formula & space group & method & computed VBM–CBM gap [eV] & lab value \\
\hline
PbSb2O6-type SrSb2O6 & P-31m & HSE06 & 4.90 & band gap 5.0 eV (powder, optical) \\
HgSO4 & Pmn21 & HSE06 & 3.25 & band gap 4.13 eV (298 K, UV-Vis-NIR transmittance) \\
CdZn₅Se₃S₃ & Pmm2, #25 & HSE06 & 2.42 & - \\
CsCuHfSe₃ & Cmcm, #63 & HSEsol & 1.08 & band gap 1.2 eV (powder, diffuse reflectance) \\
MgZnSi₂N₄ & P2₁, #4 & r2SCAN & 4.21 & - \\
K₆Ta₃Nb₃O₁₂(BO₃)₄ & Pmc2₁, #26 & r2SCAN & 2.84 & - \\
Cu₃Ga & Fm3̄m, #225 & r2SCAN & 0.00 & - \\
Mg₂CdZn₂S₅ & I4̄m2, #119 & HSE06 & 3.36 & - \\
BaXeF₈ & P422, #89 & r²SCAN+rVV10 & 3.66 & - \\
MgHfV₂N₄ & P3̄m1, #164 & HSE06 & 0.28 & - \\
bismuth iridate & P2₁, #4 & r2SCAN & 0.00 & Bi2Ir2O7 (Fd-3m): band gap 0 eV (a metal, no gap) \\
YTa3O6 & P6322 & r2SCAN & 1.79 & - \\
double perovskite lanthanum magnesium titanate & - & HSE06 & 4.94 & - \\
CsHgP & Cmcm, #63 & r²SCAN+rVV10 & 0.63 & - \\
mercury(II) chloride & P6₃/mmc, #194 & HSE06+D3 & 4.14 & HgCl2 (Pnma): optical gap 4.45 eV (300 K, optical absorption edge) \\
Cs2Hg2ZnSnSb4 & C222 & HSE06 & 0.61 & - \\